Calculated properties

tetragonal ordered ZnS0.4Te0.6 (space group #119) / r2SCAN meta-GGA / calculated smallest direct gap: 1.661 eV
cubic Mo3Al2C (molybdenum aluminum carbide) (space group #213) / HSE06 hybrid DFT / calculated band gap: 0.0 eV [experiment: band gap 0 eV (a metal, no gap)]
trigonal Cs2SnCl6 (cesium tin chloride) (space group #164) / GGA-PBEsol / elastic constant C33: 14.00 GPa / elastic constant C44: 1.64 GPa / Poisson's ratio (Hill average): 0.309 / longitudinal speed of sound in a polycrystal: 2.140 km/s / transverse speed of sound in a polycrystal: 1.125 km/s / elastic Debye temperature: 119.7 K
rhombohedral Cr2AlC (chromium aluminum carbide) (space group #166), (11-20) surface plane, 8.4 Å film / HSE12s (remark: doubtful) / work function: 3.8 eV
Cs4CuNi3As4 (space group P1) / r2SCAN meta-GGA / formation energy: -0.4 eV/atom
tetragonal Hf7NbRh2Zn2 intermetallic (space group #99), middle pair / r2SCAN meta-GGA / shortest distance between the two Nb atoms: 4.590 Å
monoclinic Li2TaO3 (lithium tantalum oxide) (space group #12), (010) surface plane, 4.4 Å film / LAK / electron affinity: 2.8 eV
trigonal Ba2Bi2Se5 (barium bismuth selenide) (space group #164), V_Ba⁰, 36-atom cell, from the pure elements / PET-OMat-S+D3(BJ) (machine-learned potential) / formation energy: 5.1 eV
trigonal Zr3Co2Cu3 intermetallic (space group #157) / GGA-PBEsol / density of states within about 0.4 eV of the Fermi level: 0.818 states/eV per atom
tetragonal HfGe2BiO8 (space group #119), (100) surface plane, 3.4 Å film / HSE06 hybrid DFT (remark: doubtful) / work function: 7.5 eV
tetragonal UIrSi3 (uranium iridium silicide) (space group #107), Pt_Ir, 1 in 5 / r2SCAN meta-GGA / density of states within about 0.4 eV of the Fermi level: 0.562 states/eV per atom / spin polarisation near the Fermi level: 48.58 % / net spin moment of the cell: 13.54 μB / largest spin moment on one atom: 2.413 μB
rhombohedral MgMn2F6 (magnesium manganese fluoride) (space group #148), (10-11) surface plane, 9.2 Å film / HSE06 hybrid DFT / mean distance to the nearest neighbour: 1.991 Å / distance between the film's outermost nuclei: 8.129 Å / shortest distance between two atoms: 1.956 Å
monoclinic Ga3Al3P4Sb2 (space group #8) / DFT-LDA / calculated widest gap near the Fermi level: 0.751 eV / calculated gap between filled and empty levels: 0.751 eV
triclinic PtCoGa intermetallic (space group #2) / r2SCAN meta-GGA / lattice constant a: 3.911 Å / lattice constant b: 4.568 Å / lattice constant c: 5.169 Å / density: 13.10 g/cm³ / mean distance to the nearest neighbour: 2.563 Å / mean distance from Co to its 12 nearest neighbours: 2.689 Å
orthorhombic ordered In0.5Ga0.5Se (space group #25) / rVV10 / bulk modulus: 29 GPa
triclinic Pd4Au7 intermetallic (space group #2) / GGA-PBEsol / volume: 16 Å³/atom